Cu3AsS4 (I-42m): calculated and measured properties

### Band gap
| source | value | notes |
|---|---|---|
| HSE06+D3 | 1.21 eV | calculated |
| BEEF-vdW | 0.00 eV | calculated |
| r2SCAN+SOC | 0.00 eV | calculated |
| DFT-PBE | 0.00 eV | calculated |
| DFT (LDA) | 0.00 eV | calculated |
| DFT-r2SCAN | 0.00 eV | calculated |
| r2SCAN+rVV10 | 0.00 eV | calculated |
| v2-sregTM | 0.00 eV | calculated |
| DFT-HSE06 | 0.73 eV | calculated |
| r2SCANh | 0.80 eV | calculated |
| SCAN+rVV10 | 0.00 eV | calculated |
| revTPSS | 0.00 eV | calculated |
| HSEsol | 1.12 eV | calculated |
| DFT-PBEsol | 0.00 eV | calculated |
| expt. | 1.2 eV | - |

### Density
| source | value | notes |
|---|---|---|
| DFT-r2SCAN | 4.51 g/cm³ | calculated |
| HSEsol | 4.61 g/cm³ | calculated |
| r2SCAN+rVV10 | 4.57 g/cm³ | calculated |
| HSE06+D3 | 4.64 g/cm³ | calculated |
| DFT-HSE06 | 4.43 g/cm³ | calculated |
| DFT-PBEsol | 4.598 g/cm³ | calculated |
| DFT-PBE | 4.36 g/cm³ | calculated |
| r2SCANh | 4.52 g/cm³ | calculated |
| expt. | 4.4 g/cm³ | luzonite, specific gravity of mineral |
| expt. | 4.478 g/cm³ | luzonite, X-ray density |

### Lattice constant c
| source | value | notes |
|---|---|---|
| DFT-r2SCAN | 10.48 Å | calculated |
| DFT-PBEsol | 10.41 Å | calculated |
| expt. | 10.44 Å | - |
| expt. | 10.465 Å | luzonite, synthetic |

### Lattice constant a
| source | value | notes |
|---|---|---|
| DFT-PBEsol | 5.227 Å | calculated |
| DFT-r2SCAN | 5.259 Å | calculated |
| expt. | 5.289 Å | luzonite |
| expt. | 5.29 Å | X-ray powder photographs |
| expt. | 5.332 Å | luzonite |
| expt. | 5.29 Å | single crystal, single-crystal X-ray diffraction |